First-principles data

Q: What does GGA-PBEsol give for anatase-type tin(IV) oxide (ε_biax = -3% in the (100) plane)?
A: The strain energy E_s is 26.31 meV/atom and the mean in-plane stress σ_∥ (positive = tensile) is -10.46 GPa.

Q: What does PBE+SOC give for LiY₆Ag (P6̄m2, hexagonal)?
A: The mean atomic volume is 28.7 Å³ per atom.

Q: What does HSE give for GaAl7As8 (P-4m2) (+1% biaxial strain in the (001) plane)?
A: The calculated electronic band gap is 1.99 eV.

Task: estimate the GGA-PBE result for a 2D slab of ordered HfSe₁.₅S₀.₅ (-1.6% uniaxial strain along the shortest lattice vector).
Answer: hole effective mass (harmonic mean over directions) 0.183 m0, strain energy E_s 2.440 meV/atom and uniaxial stress (tension positive) -1.188 N/m

Q: What does r²SCAN give for Zn₄HfSiO₈ (I4̄, tetragonal)?
A: The calculated electronic band gap is 3.02 eV.

Task: estimate the PBE+D3(BJ) result for AlSbP₂Br₂ (P2/m, monoclinic) (at p = 2 GPa).
Answer: density of states N(E) averaged over approximately E_F ± 0.2 eV 0.224 states/eV per atom

Q: What does HSE06@PBE give for anti-Ruddlesden-Popper Sr4P2O (I4/mmm) (+3% biaxial strain in the (001) plane)?
A: The calculated electronic band gap is 1.91 eV.

Task: estimate the GGA-PBEsol result for Mg₂ZrTiO₆ (P4/mmm, tetragonal).
Answer: mean atomic volume 12.2 Å³ per atom

Task: estimate the GGA-PBE result for wurtzite GaP (P63mc) (+3% biaxial strain in the (0001) plane, other dimensions held).
Answer: calculated electronic band gap 0.87 eV
When GaP (P63mc) is measured, the band gap is 2.19 eV (nanostructure, film, 10 K, photoluminescence excitation).

Task: estimate the r²SCAN result for Ge5S2Se3 (C2/m).
Answer: mean atomic volume 21.1 Å³ per atom

Task: estimate the PET-OMat-S (machine-learned potential) result for HgPdSi2 (Cmcm).
Answer: bulk elastic modulus 87 GPa

Q: What does GGA-PBE give for InAlSb2 (P-4m2) (+1% uniaxial strain along [100], other dimensions held) (remark: doubtful: the gap is so narrow that the bands may be inverted)?
A: The hole effective mass (harmonic mean over directions) is 0.049 m0.

Task: estimate the PET-MAD-S 1.6 (machine-learned potential) result for 21R-carborundum (ε_biax = -0.8% in the (0001) plane).
Answer: mean atomic volume 10.2 Å³ per atom
When unstrained SiC (P3m1) is measured, the volume is 10.34 Å³/atom (diffraction).

Task: estimate the r²SCAN result for InGaAl₆N₈ (Pm, monoclinic) (+2.4% uniaxial strain parallel to [010]).
Answer: calculated electronic band gap 3.09 eV

Q: What does GGA-PBEsol give for IrPt (Pm3̄m, cubic)?
A: The mean atomic volume is 14.8 Å³ per atom.

Q: What does HSE give for PbSnTi₂O₆ (P4/mmm, tetragonal)?
A: The calculated electronic band gap is 2.06 eV.

Q: What does r²SCAN give for TiNb₄CN₄ (C2/m, monoclinic)?
A: The density of states N(E) averaged over approximately E_F ± 0.2 eV is 0.392 states/eV per atom.

Task: estimate the Tersoff (force field) result for 4H-germanium (P6₃/mmc, hexagonal) (+1.12% shear deformation between [11̄00] and [0001]) (remark: without LO-TO splitting).
Answer: highest phonon wavenumber at q = 0 (without LO–TO splitting) 333 cm-1
Experimentally, unstrained Ge (Fd-3m) has a highest zone-centre phonon of 301 cm⁻¹ (Raman spectroscopy).

Task: estimate the SevenNet-l3i5+D3(BJ) (machine-learned potential) result for calcium dichloride (CaCl₂) (Fm3̄m, cubic) (ε_biax = +3% in the (001) plane).
Answer: mean atomic volume 25.9 Å³ per atom
In experiments on unstrained CaCl2 (Pnnm), the volume is 28.09 Å³/atom (diffraction).

Q: What does HSE give for ordered ZnSe₀.₅S₀.₅ (P4̄m2, tetragonal) ((001)-plane biaxial strain: +2%, cell clamped out of plane)?
A: The calculated electronic band gap is 2.34 eV.

Task: estimate the r²SCAN result for Hg₆SSe₃Te₂ (P3m1, trigonal).
Answer: density 7.705 g cm⁻³, mean nearest-neighbour (NN) spacing 2.684 Å, a-axis length 4.438 Å, lattice parameter c 21.84 Å and average Hg-site bond length (4 nearest neighbors) 2.724 Å

Task: estimate the Tersoff (force field) result for SiGe3 (P-4m2).
Answer: mean atomic volume 21.9 Å³ per atom

Task: estimate the rigid-ion Morse (force field) result for rhombohedral barium metatitanate (ε_biax = +3% in the (0001) plane) (remark: doubtful).
Answer: strain energy E_s 25.15 meV/atom and mean in-plane stress σ_∥ (positive = tensile) 9.922 GPa

Task: estimate the LDA result for WC-type molybdenum monophosphide (-2% uniaxial strain parallel to [112̄0]).
Answer: density of states N(E) averaged over approximately E_F ± 0.2 eV 0.365 states/eV per atom, average v_F 6.540 10⁵ m/s, strain energy E_s 5.447 meV/atom and uniaxial stress (tension positive) -6.332 GPa